* Ag2MgBr4 (Fd-3m): r2SCAN+rVV10 average volume per atom 27.1 Å³/atom
* trigonal SmTh2N2F5 (P3m1, trigonal): DFT-r2SCAN average volume per atom 14.2 Å³/atom
* trigonal radium barium magnesium hydride RaBaMgH6 (P3m1, trigonal): DFT-r2SCAN average volume per atom 14.7 Å³/atom
* orthorhombic InAsO4 (Cmcm, orthorhombic): r2SCAN+rVV10 average volume per atom 12.9 Å³/atom
* rhombohedral Ba2CuO2I (R-3m, rhombohedral): r2SCAN+rVV10 average volume per atom 27.3 Å³/atom [experimental value: Ba2CuO2I (P21/m): volume = 28.10 Å³/atom (diffraction)]
* tetragonal potassium tungsten cobalt arsenide K3W2Co4As6 (I-4m2, tetragonal): DFT-r2SCAN average volume per atom 20.5 Å³/atom
* orthorhombic yttrium copper sulfide YCuS2 (Pnma, orthorhombic): r2SCAN+rVV10 average volume per atom 20.5 Å³/atom [experimental value: volume = 21.06 Å³/atom (diffraction)]
* orthorhombic rubidium hafnium oxide Rb2HfO3 (Pnma, orthorhombic): DFT-HSE06 average volume per atom 19.6 Å³/atom
* orthorhombic potassium lutetium titanium oxide KLuTiO4 (Pnma, orthorhombic): DFT-r2SCAN average volume per atom 15.1 Å³/atom
* monoclinic hafnium niobium nitride Hf3NbN5 (Cm, monoclinic): DFT-r2SCAN average volume per atom 12.2 Å³/atom
* ThCr2Si2-type BaCo2As2 (I4/mmm), no spin: DFT-r2SCAN average volume per atom 19.3 Å³/atom
* monoclinic copper gallium sulfide Cu6Ga4S9 (Cm, monoclinic): DFT (LDA) average volume per atom 17.1 Å³/atom
* Al2H3F3 (P1): DFT-r2SCAN average volume per atom 9.9 Å³/atom
* hexagonal iron nitride FeN (P6_3mc, hexagonal): DFT-r2SCAN average volume per atom 11.1 Å³/atom [experimental value: FeN (F-43m): volume = 9.99 Å³/atom (diffraction)]
* monoclinic Pb5O4I2 (C2/m, monoclinic): r2SCAN+rVV10 average volume per atom 24.8 Å³/atom
* hexagonal KHgBi intermetallic (P6_3/mmc, hexagonal): r2SCAN+rVV10 average volume per atom 35.6 Å³/atom
* PdPbBi2 (P4/nmm): DFT-r2SCAN average volume per atom 26.9 Å³/atom
* tetragonal silver barium nitride AgBaN (I4/mmm, tetragonal): r2SCAN+rVV10 average volume per atom 22.7 Å³/atom
* hexagonal hafnium copper germanide Hf5CuGe3 (P6_3/mcm, hexagonal): DFT-r2SCAN average volume per atom 17.9 Å³/atom
* BaPt5 (P6/mmm): DFT-r2SCAN average volume per atom 19.4 Å³/atom
* tetragonal PaSn2O4Cl (P4/mmm, tetragonal): DFT-r2SCAN average volume per atom 16.4 Å³/atom
* orthorhombic lithium aluminum selenide LiAlSe2 (Pna2_1, orthorhombic): DFT-r2SCAN average volume per atom 23.3 Å³/atom
* KZr2TeS3 (I4/mmm): r2SCAN+rVV10 average volume per atom 26.1 Å³/atom
* vacancy-ordered double perovskite Rb2SnBr6 (Fm-3m): r2SCAN+rVV10 average volume per atom 33.0 Å³/atom